DFT results

We ran DFT-LDA on InScLuF7 (Immm) and found that its volume is 14.4 Å³ per atom.
When AgTeO3 (C2/m) is calculated with rev-vdW-DF2, the volume is 15.4 Å³ per atom.
We ran BEEF-vdW on ZnAg2Sr2 (C2/m) and found that its volume is 28.9 Å³ per atom.
When CaAg2Ga (R-3m) is calculated with r2SCAN+D3(BJ), the volume is 20.7 Å³ per atom.
When Zn3Ni2Nb (P4/mmm) is calculated with PET-OMat-S (machine-learned potential), the volume is 13.4 Å³ per atom.
When Ge3SiO8 (P2/m) is calculated with rigid-ion Morse (force field), the volume is 9.1 Å³ per atom.
We ran r²SCAN on BiAg4Ba2As3 (P-4m2) and found that its volume is 24.8 Å³ per atom.
When V2MnSn2Si4 (C2) is calculated with GGA-PBEsol, the volume is 14.4 Å³ per atom.
We ran GGA-PBEsol on InY4Se3 (I4/mmm) and found that its volume is 24.5 Å³ per atom.
We ran GGA-PBEsol on Al8AsP3Sb4 (C2) and found that its volume is 24.8 Å³ per atom.
When Nb7TaN8 (P-6m2) is calculated with r2SCAN+D3(BJ)+SOC, the volume is 10.5 Å³ per atom.
We ran GGA-PBEsol on CsRb3KNaAs2 (P3m1) and found that its volume is 38.3 Å³ per atom.
When Bi2As2Se4TeS (P2/m) is calculated with MACE-MPA-0+D3(BJ) (machine-learned potential), the volume is 26.6 Å³ per atom.
When WNb3CN3 (P3m1) is calculated with r2SCAN+D3(BJ)-ATM, the volume is 10.7 Å³ per atom.
When ReVW2S8 (Imm2) is calculated with r2SCAN+D3(BJ), the volume is 17.6 Å³ per atom.
When GeSbTe3 (C2/m) is calculated with PET-OMat-S (machine-learned potential), the volume is 31.1 Å³ per atom.
We ran optPBE-vdW on Ru2NbTa (P4/mmm) and found that its volume is 16.1 Å³ per atom.
When B3AlNAs3 (Amm2) is calculated with GGA-PBEsol, the volume is 13.2 Å³ per atom.
When MnGdSb2O8 (P2) is calculated with HISS, the volume is 11.9 Å³ per atom.
We ran r²SCAN on sodium niobium oxide (NaNbO3) (Pm-3m) and found that its volume is 12.3 Å³ per atom. In experiments on it, the volume is 12.24 Å³/atom (diffraction).
We ran SevenNet-0 (machine-learned potential) on VCo2Ge (I4/mmm) (remark: doubtful: it relaxed to a cell whose proportions differ from the given one's by over 8%) and found that its volume is 12.0 Å³ per atom.
We ran GGA-PBEsol on CrTi5Si2 (P-4m2) and found that its volume is 14.3 Å³ per atom.
We ran GGA-PBEsol on GaAlMgO4 (Cm) and found that its volume is 9.9 Å³ per atom.
We ran GGA-PBEsol on Ag3Sc2Mg2 (R-3m) and found that its volume is 20.1 Å³ per atom.